Simulation summary

Compound  Space group  Case  Method  Remark  Magnetic moment [Bohr magnetons per atom]  experimental value
NiBr2  P-3m1  starting from the C2/m structure  rev-vdW-DF2  -  0.7  -
CuZnPb2O6  R3  -  DFT-PBE  doubtful  0.1  -
hcp Gd  P63/mmc  -  DFT-PBE  -  7.7  saturation moment per atom 7.63 μB (hcp)
LiCo2Sn6  P4/mbm  -  DFT-PBE  -  0.0  -
FeCoSn2  P6/mmm  +1.2% isotropic strain within the (0001) plane  DFT-PBEsol  -  0.5  -
Re2S3Te  P3m1  -  DFT (r2SCAN)  -  0.1  -
LaSc2RuO6  R3  -  HSE06+D3(BJ)-ATM  -  0.1  -
Cu2CoAg  Pmmm  -  DFT-PBEsol  -  0.4  -
Fe2CoNi  P-6m2  +1% biaxial strain in the (11-20) plane  DFT-PBEsol  -  1.7  -
TaMoSe3Te  P3m1  -  PBE+D3(BJ)  -  0.0  -
CsTiICl2  P4/mmm  uniaxial [100] strain of -0.75%  DFT-PBE  -  0.4  -
Mn6RuPtC2  P4/mmm  on the lattice of Mn6RuPtN2  DFT-PBEsol  doubtful  0.8  -
MgCo3Ni3Sn6  Cmm2  -0.8% isotropic strain within the (001) plane  DFT-PBEsol  -  0.1  -
Eu2Cd6Al3  R-3c  -  PBE+U  -  0.0  -
PbFeNb2O7  Cmc2_1  -  DFT (r2SCAN)  -  0.4  -
L10 FePt  -  -  DFT (r2SCAN)  -  1.7  net moment 1.7 μB/atom